Ti8Mo4CN3 (space group P-3m1) (P = 8 GPa) was studied in PBEsol, where its cell volume per atom equals 12 Å³ per atom.

Within PET-OMat-S (machine-learned potential), SnWO5 (space group I4mm) is found to have a cell volume per atom of 19 Å³ per atom.

ordered Zr0.5Ti0.5H (space group Pmmm) (+3% strain applied along the [010] axis) was studied in RPBE, where its cell volume per atom equals 12 Å³ per atom.

Within LDA, Sn (space group Imma) is found to have a cell volume per atom of 26 Å³ per atom. When Sn (I41/amd) is measured, the volume is 27.06 Å³/atom (298 K, diffraction).

Within SevenNet-l3i5 (machine-learned potential), Cd2SSe (space group R3m) (R3m order with 50% unlike pairs) is found to have a cell volume per atom of 28 Å³ per atom.

ordered Hf0.5Zr0.5S0.75Se1.25 (space group P3m1) (biaxial ε∥ = +2%, (0001) plane) was studied in PBE+D3(BJ), where its cell volume per atom equals 24 Å³ per atom.

CuAu-I ordered In0.5Ga0.5As (space group P-4m2) (biaxial ε∥ = +0.8%, (001) plane) was studied in CHGNet 0.3.0 (machine-learned potential), where its cell volume per atom equals 27 Å³ per atom.

Within PBE, rutile NbO2 (space group P42/mnm) is found to have a cell volume per atom of 12 Å³ per atom. Experiment gives NbO2 (I41/a) a volume of 11.69 Å³/atom (diffraction).